Simulation summary

Crystal & Symmetry & Case & measured & Method & Remark & Result \\
\hline
Ag₂Cu₃Al₈ (1 1 0) surface & Cmmm & slab thickness = 20.5 Å & - & r2SCAN+SOC & - & γ_surf 1.13 J/m^2 \\
VNiGe (0 1 0) surface & Pnma & slab thickness = 7.2 Å & - & r²SCAN & doubtful & magnetic moment per atom 0.13 μB per atom \\
B11 TiAg & - & In-on-Ag substitution (In(Ag)), 1 of 16 replaced & - & vdW-DF2 & - & density of states within about 0.4 eV of the Fermi energy 0.751 states/eV per atom \\
Mn13Si3 & Pm-3m & Mg substituting for Mn (site 2 of 4), 1 in 26 & - & GGA-PBEsol & doubtful & density of states within about 0.4 eV of the Fermi energy 1.057 states/eV per atom; spin polarization near EF 54.70 %; net spin magnetisation per cell 9.075 μ_B; largest atomic spin magnetic moment 2.161 μ_B \\
Cu2Sb-type manganese aluminum germanide & - & - & ordered moment = 1.4 μB (powder, for Mn, neutron diffraction) & HSE & - & density of states within about 0.4 eV of the Fermi energy 0.312 states/eV per atom; spin polarization near EF -34.01 %; largest atomic spin magnetic moment 3.519 μ_B \\
Mg₂AgGa₈ & P4/mmm & neutral Ga vacancy (V(Ga)) (site 2 of 3), 33-atom supercell, elemental reference states & - & GGA-PBEsol & - & E_form 0.59 eV \\
Ca₂Rh₃Al & R3̄m & neutral Al on the Ca site (Al(Ca)), 24 atoms/cell & - & AM05 & - & density of states within about 0.4 eV of the Fermi energy 0.673 states/eV per atom \\
LaPuBr₆ & P3̄ & - & - & r²SCAN & - & magnetic moment per atom 0.62 μB per atom \\
Zn₄SeTe₃ & P3m1 & Al-on-Zn substitution (Al(Zn)) (site 2 of 4), doped with 6.25% aluminum & - & r²SCAN & - & theoretical largest energy gap near the Fermi level 0.896 eV; theoretical energy gap between occupied and unoccupied states 0.000 eV \\
Cd₂HgO₃ & R3̄m & - & - & vdW-DF2 & - & formation energy per atom -1.07 eV per atom \\
cubic Ti₃Sb & - & P-on-Sb substitution (P(Sb)), 1 of 8 replaced & - & r²SCAN & - & lattice parameter along the a axis 5.174 Å; average distance from the impurity site to the 12 nearest atoms 2.743 Å; change in cell volume per atom -1.918 % \\
Hf₂Se₃Te & Pm & sheet, 1L & - & mBEEF & doubtful: it includes the strain energy of another functional's geometry & formation energy per atom -1.26 eV per atom \\
In₂GaAlAs₄ & P4̄m2 & Sb-on-As substitution (Sb(As)) (next to 2 Ga and 2 In), 1 of 16 replaced & - & r2SCAN+D4 & - & theoretical largest energy gap near the Fermi level 0.649 eV; theoretical energy gap between occupied and unoccupied states 0.649 eV \\
YTi2Co2 & I4/mmm & Fe substituting for Co, 1 in 10 & - & r2SCAN+rVV10 & - & energy of substitution 0.80 eV \\
L21 Co₂MnGa & - & Re-on-Ga substitution (Re(Ga)), doped with 12.5% rhenium & - & GGA-PBEsol & - & density of states within about 0.4 eV of the Fermi energy 0.589 states/eV per atom; net spin magnetisation per cell 36.01 μ_B; largest atomic spin magnetic moment 2.881 μ_B \\
Pd₃InSn₂ (1 1 0) surface & Cmcm & slab thickness = 12.2 Å & - & r²SCAN & - & average nearest-neighbour interatomic distance 2.692 Å; distance between the top and bottom atomic planes of the slab 10.11 Å; minimum interatomic distance 2.658 Å \\
Ta₄Nb₂C₃ & P31m & neutral interstitial Ta (Taᵢ), 27 atoms/cell & - & HISS+SOC & - & density of states within about 0.4 eV of the Fermi energy 0.237 states/eV per atom \\
BaIn₃Bi₂ & C2/m & - & - & r²SCAN & without LO-TO splitting & maximum zone-center phonon frequency (no LO-TO splitting) 144 1/cm \\
CrGaB₂O₆ & R3̄ & - & - & r²SCAN & - & largest atomic spin magnetic moment 2.881 μ_B \\
VRh₄Pt₄ (1 1 0) surface & I4/mmm & slab thickness = 11.5 Å & - & GGA-PBEsol & - & γ_surf 2.30 J/m^2 \\
Mg₂Cd₃HgS₆ & Cm & Bi-on-S substitution (Bi(S)) (next to 3 Cd and 1 Mg), 1 of 18 replaced & - & WC & - & net spin magnetisation per cell 1 μ_B; largest atomic spin magnetic moment 0.190 μ_B \\
Ti₃CoPd₂ & P4/mmm & neutral Co vacancy (V(Co)), 24 atoms/cell & - & r²SCAN & doubtful: it relaxed to a cell whose proportions differ from the given one's by over 8% & density of states within about 0.4 eV of the Fermi energy 0.903 states/eV per atom; spin polarization near EF 13.48 %; net spin magnetisation per cell 3.546 μ_B; largest atomic spin magnetic moment 1.499 μ_B \\
2Ha-tantalum diselenide & - & Ga-on-Ta substitution (Ga(Ta)), 1 of 8 replaced & - & MACE-MPA-0 (machine-learned potential) & doubtful: it includes the strain energy of another functional's geometry & energy of substitution 2.55 eV \\
Y₂SSeH₂ (112̄0) surface & P3̄m1 & slab thickness = 5.6 Å & - & r²SCAN & - & electron affinity χ 2.90 eV \\
InGa₄Bi (112̄0) surface & P6/mmm & slab thickness = 4.7 Å & - & HSE & doubtful: it includes the strain energy of another functional's geometry & γ_surf 0.39 J/m^2 \\
La₂Rh₃Ni & R3̄m & Ag-on-Rh substitution (Ag(Rh)), 1 of 12 replaced & - & PET-OMat-S (machine-learned potential) & - & energy of substitution 1.01 eV \\
BaS3 & Aea2 & (100) surface, 10.3 Å film & - & HSE & - & VBM depth below vacuum 4.88 eV \\
SrCa₂N₂ (112̄0) surface & P3̄m1 & slab thickness = 5.9 Å & - & PBEsol+D3 & - & electron affinity χ 1.50 eV \\
Ag₅Cu₄ & I4/mmm & Ni-on-Cu substitution (Ni(Cu)) (8-fold site), doped with 25% nickel & - & LDA (VWN) & - & density of states within about 0.4 eV of the Fermi energy 0.427 states/eV per atom \\
CaMgSb & I4/mmm & (100) surface, 8.8 Å film & - & HSE & doubtful: the gap is so narrow that the bands may be crossed or inverted & theoretical energy gap 0.08 eV \\
SrAl & Cmcm & neutral interstitial O atom (Oᵢ), Al-rich limit, 32-atom supercell & - & SevenNet-l3i5 (machine-learned potential) & - & E_form -4.69 eV \\
CaHgI₂ (112̄0) surface & R3̄m & slab thickness = 6.6 Å & - & HSE & - & electron affinity χ 2.14 eV \\